First-principles data

rhombohedral InAl3BP5 (#160) by DFT-r2SCAN → average volume per atom 19.8 A^3/atom
tetragonal digallium trisulfide (Ga2S3) (#109) by PET-OMat-S (machine-learned potential) → average volume per atom 25.4 A^3/atom [experiment: Ga2S3 (Cc): volume 21.34 Å³/atom (294 K, diffraction)]
triclinic ordered Ca3Al0.5Ga1.5As4 (#1) by DFT (LDA) → average volume per atom 23.0 A^3/atom
trigonal Nb3MoAl2C2 (#156) by WC → average volume per atom 14.0 A^3/atom
rhombohedral MgCdPd3Si (#160) by optB88-vdW → average volume per atom 16.5 A^3/atom
tetragonal Zr3CoZn2 (#123) by DFT (LDA) (remark: not the ground state; doubtful) → average volume per atom 16.4 A^3/atom
La4Ti4SiGeO18 (Cm) by DFT-PBEsol → average volume per atom 12.4 A^3/atom
cubic Cs2KAlCl6 (#225) by WC → average volume per atom 29.4 A^3/atom